PBE+U predicts that La₃Fe₅TiO₁₄ [P321, no. 150] has a cell volume per atom of 13.6 Å³ per atom. GGA-PBE gives TaNb₂C₃ [Immm, no. 71] a cell volume per atom of 11.4 Å³ per atom. revTPSS predicts that LaIrGe [I4₁md, no. 109] (+1.6% uniaxial strain along [001]) has a cell volume per atom of 22.3 Å³ per atom. CHGNet 0.3.0+D3(BJ) (machine-learned potential) predicts that W₃MoS₈ [Pmm2, no. 25] has a cell volume per atom of 17.7 Å³ per atom. GGA-PBE gives beta-Sn₃N₄ a cell volume per atom of 17.2 Å³ per atom. MACE-MPA-0 (machine-learned potential) gives Fe₃Rh₃AsP₂ [Pm, no. 6] a cell volume per atom of 13.1 Å³ per atom. PBE+U gives LiNiOF [P4/nmm, no. 129] a cell volume per atom of 9.0 Å³ per atom. GGA-PBE predicts that W₆CdSiSe₆ [P6̄, no. 174] has a cell volume per atom of 20.2 Å³ per atom. rigid-ion Morse (force field) gives ZrGeSi₂O₈ [I4̄, no. 82] (+1.5% biaxial strain in the (001) plane) a cell volume per atom of 10.0 Å³ per atom. CHGNet 0.3.0 (machine-learned potential) gives BaTiO₂S [P4/mmm, no. 123] (at 10 GPa) a cell volume per atom of 15.3 Å³ per atom. PET-OMAD-S (machine-learned potential) predicts that ilmenite-type AgBiO₃ (-0.8% biaxial strain in the (0001) plane) has a cell volume per atom of 14.4 Å³ per atom. Experiment gives unstrained AgBiO3 (R-3) a volume of 14.81 Å³/atom (diffraction). GGA-PBE predicts that ferroelectric orthorhombic HfO₂ (+0.75% biaxial strain in the (001) plane) has a cell volume per atom of 11.4 Å³ per atom. Experiment gives unstrained HfO2 (P21/c) a volume of 11.53 Å³/atom (diffraction). GGA-PBE predicts that W6Mn6B [Fd-3m] has a cell volume per atom of 12.9 Å³ per atom. r²SCAN gives szomolnokite (H₂FeSO₅) (remark: not the ground state) a cell volume per atom of 10.0 Å³ per atom. Experimentally, H2FeSO5 (C2/c) has a volume of 10.12 Å³/atom (298 K, diffraction). GGA-PBEsol predicts that Ag₅As [R32, no. 155] (+1.6% biaxial strain in the (0001) plane) has a cell volume per atom of 17.2 Å³ per atom. GGA-PBE predicts that Mn₂SeTe [P2/m, no. 10] (-3% uniaxial strain along [001]) has a cell volume per atom of 21.6 Å³ per atom. PET-MAD-S 1.6 (machine-learned potential) gives TaNbP₂ [Imm2, no. 44] (-2% biaxial strain in the (001) plane) a cell volume per atom of 15.5 Å³ per atom. DFT-LDA predicts that Na₂O [Pn3̄m, no. 224] (at 2 GPa) has a cell volume per atom of 18.8 Å³ per atom. In the lab, Na2O (Fm-3m) at ambient pressure shows a volume of 14.25 Å³/atom (diffraction). DFT-LDA gives gamma-TiCu a cell volume per atom of 13.4 Å³ per atom. Experiment gives it a volume of 14.22 Å³/atom (diffraction). PBE+D3(BJ) predicts that LiInO2 [P4/nmm] (-1.5% biaxial strain in the (001) plane) has a cell volume per atom of 11.3 Å³ per atom. PET-OMat-S (machine-learned potential) gives orthorhombic MgGeN₂ a cell volume per atom of 12.1 Å³ per atom. r²SCAN+D3(BJ) predicts that wurtzite InAs has a cell volume per atom of 28.1 Å³ per atom. When InAs (F-43m) is measured, the volume is 27.79 Å³/atom (diffraction). r²SCAN predicts that TaInS₂ [P6₃/mmc, no. 194] has a cell volume per atom of 21.0 Å³ per atom. GGA-PBEsol gives LaScO₃ [C2/m, no. 12] (-0.5% biaxial strain in the (100) plane) a cell volume per atom of 15.9 Å³ per atom. Measurements on unstrained LaScO3 (Pnma) find a volume of 13.31 Å³/atom (diffraction).